{"compound": "GaAl₂Sb₃", "space_group": "P3m1, no. 156", "method": "PET-OMAD-S (machine-learned potential)", "cell volume per atom [Å^3/atom]": 28.9}
{"compound": "LiNa₂CuS₂", "space_group": "P6̄m2, no. 187", "method": "PET-OMat-S (machine-learned potential)", "G_Hill [GPa]": 23.77, "Hill-averaged Young's modulus [GPa]": 59.48, "single-crystal elastic constant C11 [GPa]": 109.0, "single-crystal elastic constant C12 [GPa]": 41.40, "single-crystal elastic constant C13 [GPa]": 18.10, "single-crystal elastic constant C33 [GPa]": 39.66}
{"compound": "LiCo₆P₄", "space_group": "P6̄m2, no. 187", "method": "PET-OMAD-S (machine-learned potential)", "cell volume per atom [Å^3/atom]": 10.8}
{"compound": "PrHg₂", "space_group": "P6/mmm, no. 191", "method": "CHGNet 0.3.0 (machine-learned potential)", "remark": "not the ground state", "cell volume per atom [Å^3/atom]": 26.5}
{"compound": "SnSiGe₂", "space_group": "P4̄m2, no. 115", "method": "GFN1-xTB (tight binding)", "lowest optical phonon frequency at Γ (imaginary shown as negative) [cm-1]": 49.11}
{"compound": "HfFe₂", "space_group": "Fd3̄m, no. 227", "method": "DFT (PBEsol)", "density ρ [g/cm^3]": 11.82, "average nearest-neighbor distance ⟨dNN⟩ [Å]": 2.574, "cell parameter a [Å]": 6.883, "mean distance between the iron site and the 6 closest atoms [Å]": 2.434, "observed": "a = 7.028 Å (C15, 298 K)"}
{"compound": "CdZnGa4O8", "space_group": "F-43m", "method": "DFT (PBEsol)", "cell volume per atom [Å^3/atom]": 11.0}
{"compound": "La₂MoSbSe₂", "space_group": "P4̄m2, no. 115", "system": "under 3 GPa", "method": "DFT (PBE)", "cell parameter a [Å]": 4.022, "unit-cell parameter c [Å]": 9.472, "density ρ [g/cm^3]": 7.081, "average nearest-neighbor distance ⟨dNN⟩ [Å]": 2.924, "shortest Sb–neighbor distance in the first coordination shell [Å]": 2.844, "longest Sb bond length in the first coordination shell [Å]": 2.844}
{"compound": "HfZrTi2S8", "space_group": "Amm2", "method": "MACE-MPA-0 (machine-learned potential)", "formation energy from the elements [eV per atom]": -1.12}
{"compound": "MnFe", "space_group": "Pm3̄m, no. 221", "method": "DFT-LDA", "cell volume per atom [Å^3/atom]": 10.3}
{"compound": "GeSb₂Te₄", "system": "nanosheet", "method": "hybrid DFT (HSE06)", "electron affinity [eV]": 3.98}
{"compound": "ReSeTe", "space_group": "P-6m2", "method": "DFT (PBEsol)", "net magnetic moment μ [Bohr magnetons per atom]": 0.08}
{"compound": "LaYLu2O6", "space_group": "Pm", "system": "+1% uniaxial strain along [100]", "method": "DFT (r2SCAN)", "avg. transverse strain εT [%]": -0.269}
{"compound": "Bi₂TiAlO₆", "space_group": "Fm3̄m, no. 225", "method": "WC", "calculated bandgap energy [eV]": 0.00}
{"compound": "ZrPtNiSi₂", "space_group": "I4̄m2, no. 119", "method": "MACE-MPA-0 (machine-learned potential)", "lowest optical phonon frequency at Γ (imaginary shown as negative) [cm-1]": 99.37}
{"compound": "Li₂ZrWO₆", "space_group": "R3, no. 146", "method": "DFT (PBE)", "cell volume per atom [Å^3/atom]": 11.1}
{"compound": "Mg₄S₂SeTe", "space_group": "R3m, no. 160", "method": "PET-OMAD-S (machine-learned potential)", "G_Hill [GPa]": 13.82, "Hill-averaged Young's modulus [GPa]": 37.72, "single-crystal elastic constant C11 [GPa]": 69.84, "single-crystal elastic constant C12 [GPa]": 38.05, "single-crystal elastic constant C13 [GPa]": 31.93, "single-crystal elastic constant C33 [GPa]": 76.37}
{"compound": "wurtzite CdTe", "space_group": "P63mc", "method": "DFT-LDA", "cell volume per atom [Å^3/atom]": 33.2, "observed": "CdTe (F-43m): volume 34.01 Å³/atom (diffraction)"}
{"compound": "body-centered tetragonal Ga", "method": "DFT-LDA", "remark": "doubtful", "density ρ [g/cm^3]": 6.806, "observed": "Ga (Cmce): density 5.904 g/cm³ (near STP)"}
{"compound": "Ag4AsF", "space_group": "R-3m", "system": "at 2.5 GPa", "method": "DFT (PBEsol)", "cell parameter a [Å]": 4.712, "unit-cell parameter c [Å]": 15.17, "density ρ [g/cm^3]": 8.969, "average nearest-neighbor distance ⟨dNN⟩ [Å]": 2.443, "shortest As–neighbor distance in the first coordination shell [Å]": 2.591, "longest As bond length in the first coordination shell [Å]": 2.731}
{"compound": "Fe₂PtPd₂Ni₃", "space_group": "Pmm2, no. 25", "method": "DFT-LDA", "density of electronic states g(E) within roughly 0.2 eV on either side of the Fermi level [states/eV per atom]": 0.859, "DOS spin polarization near EF [%]": -59.26, "largest local spin magnetic moment μ_spin [μB]": 3.070}
{"compound": "hexagonal HfB₂", "system": "under uniaxial strain of +1.6% in the [0001] direction, other dimensions fixed", "method": "optB88-vdW", "calculated bandgap energy [eV]": 0.00, "observed": "unstrained HfB2 (P6/mmm): band gap 0 eV (a metal, no gap)"}
{"compound": "Hg3SSeTe", "space_group": "P3m1", "method": "SevenNet-0 (machine-learned potential)", "G_Hill [GPa]": 8.35, "Hill-averaged Young's modulus [GPa]": 23.37, "single-crystal elastic constant C11 [GPa]": 50.52, "single-crystal elastic constant C12 [GPa]": 31.12, "single-crystal elastic constant C13 [GPa]": 30.86, "single-crystal elastic constant C33 [GPa]": 62.29}
{"compound": "K₃LiCr₂O₈", "space_group": "P3̄m1, no. 164", "method": "MACE-MPA-0 (machine-learned potential)", "lowest optical phonon frequency at Γ (imaginary shown as negative) [cm-1]": -43.28}
{"compound": "InGaAl₂N₄", "space_group": "Pm, no. 6", "method": "BLYP", "conduction-band effective mass [mₑ]": 0.18}
{"compound": "SbTe₃", "space_group": "R3m, no. 160", "method": "PET-OMat-S (machine-learned potential)", "formation energy from the elements [eV per atom]": 0.07}
{"compound": "NaLiSn₄As₄", "space_group": "P2/m, no. 10", "method": "SCAN", "density of electronic states g(E) within roughly 0.2 eV on either side of the Fermi level [states/eV per atom]": 0.276}
{"compound": "Hf₆NiSb₂", "space_group": "P6̄2m, no. 189", "system": "(0001) in-plane biaxial strain of +0.5%", "method": "rSCAN", "density of electronic states g(E) within roughly 0.2 eV on either side of the Fermi level [states/eV per atom]": 0.506}
{"compound": "TaW₃", "space_group": "Ama2, no. 40", "system": "uniaxially strained by +1.5% along [001]", "method": "PET-OMat-S (machine-learned potential)", "total energy per atom referenced to zero strain [meV per atom]": 2.807, "longitudinal stress in uniaxial tension (+) or compression (−) [GPa]": 3.562}
{"compound": "Cd₄SSe₃", "space_group": "Pmmm, no. 47", "method": "MACE-MPA-0 (machine-learned potential)", "cell volume per atom [Å^3/atom]": 23.0}
{"compound": "VFeP₂S₆", "space_group": "C2, no. 5", "system": "(001) in-plane biaxial strain of +2%", "method": "DFT-LDA", "remark": "doubtful: the gap is so narrow that the bands may be crossed or inverted", "calculated bandgap energy [eV]": 0.06}
{"compound": "Cd5SSe2Te2", "space_group": "R3m", "method": "Stillinger-Weber (force field)", "cell volume per atom [Å^3/atom]": 29.5}